DFT results

Within DFT (PBEsol), Ge2RuSi2Zr in C2, No. 5 (-3% uniaxial strain along [010], other dimensions held) is found to have a calculated VBM–CBM gap of 0.00 eV.

CuNb in Pm-3m, No. 221 was studied in LAK, where its calculated VBM–CBM gap equals 0.00 eV.

AlGaO3 in R32, No. 155 (+0.5% biaxial strain in the (0001) plane) was studied in r2SCAN meta-GGA, where its calculated VBM–CBM gap equals 4.74 eV. Measurements on AlGaO3 (alloy, R-3c) find a band gap of 6.45 eV (film, XPS energy-loss onset).

Within DFT (PBE), PtSe2Te2V in Pm, No. 6 is found to have a calculated VBM–CBM gap of 0.00 eV.

CaMoO6Sn in P312, No. 149 was studied in LAK, where its calculated VBM–CBM gap equals 2.50 eV.

NbO6Sr2Ti in Fm-3m, No. 225 was studied in LAK, where its calculated VBM–CBM gap equals 0.00 eV.

Within r2SCAN meta-GGA, CoO in R3m (-3% biaxial strain in the (0001) plane) is found to have a calculated VBM–CBM gap of 0.56 eV.

Within HSE06@PBE, AlGa2N4Y in Pm, No. 6 (+1.6% uniaxial strain along [100]) is found to have a calculated VBM–CBM gap of 2.61 eV.

Within r2SCAN+rVV10, Mo4S3Se4Te in Cm, No. 8 (+0.8% uniaxial strain along [010]) is found to have a calculated VBM–CBM gap of 0.61 eV.

CdCu3O4 in P3m1, No. 156 was studied in revPBE, where its calculated VBM–CBM gap equals 0.00 eV.

Within DFT (PBE), CuPt in P4/mmm, No. 123 (at 12 GPa) is found to have a calculated VBM–CBM gap of 0.00 eV.

Within DFT (PBE), CuIn4 in I4/mmm, No. 139 (+1.5% uniaxial strain along [100]) is found to have a calculated VBM–CBM gap of 0.00 eV.

CsCl-type RuSi in Pm-3m (on the lattice of RuAl) was studied in revPBE, where its calculated VBM–CBM gap equals 0.00 eV. As measured, unstrained RuSi (P213) has a band gap of 0.31 eV (activated resistivity).

Within DFT (PBEsol), MnAl2TiO6 in R3 is found to have a calculated VBM–CBM gap of 0.83 eV.

Within r2SCAN meta-GGA, a two-dimensional crystal of HfPt2SSe5 is found to have a calculated VBM–CBM gap of 0.98 eV.

Within PBE0@PBE, columbite-type calcium metaniobate (-0.75% biaxial strain in the (001) plane) is found to have a calculated VBM–CBM gap of 6.40 eV.